First-principles data

TiMo3S2Se6 (P3m1) by GFN1-xTB (tight binding) (remark: doubtful: it relaxed to a cell whose proportions differ from the given one's by over 8%) -> theoretical band gap 0.13 eV
MnHfBr6 (R-3) by DFT-HSE06 -> theoretical band gap 3.79 eV
SnCaSe2 (R-3m), at the lattice parameters of SrSnSe2 by DFT-HSE06 -> theoretical band gap 1.56 eV
RbCO3 (R-3c), -1.2% biaxial strain in the (11-20) plane by DFT-PBEsol -> theoretical band gap 0.00 eV
InGaZnO4 (IGZO) (R3m) by DFT-HSE06 -> theoretical band gap 2.96 eV [observed: InGaZnO4 (R-3m): band gap 3.27 eV (powder, optical gap)]
GaAl2P3 (I-4m2), at 2 GPa by DFT (LDA) -> theoretical band gap 1.42 eV
InAu2Cu (P4/mmm) by SCAN -> theoretical band gap 0.00 eV
TiNbRu2 (P4/mmm), +1.2% shear strain between [100] and [001] by DFT-HSE06 -> theoretical band gap 0.00 eV
PdCoSi2 (Pmc2_1), at the lattice parameters of IrPdSi2 by DFT-r2SCAN -> theoretical band gap 0.00 eV
HfBa2OS3 (Immm) by DD-r2SCANH -> theoretical band gap 3.13 eV
PbCdS2 (P4/mmm) by HSEsol -> theoretical band gap 0.00 eV
stannite HgCu2GeTe4 (I-42m) by HSE03 -> theoretical band gap 0.21 eV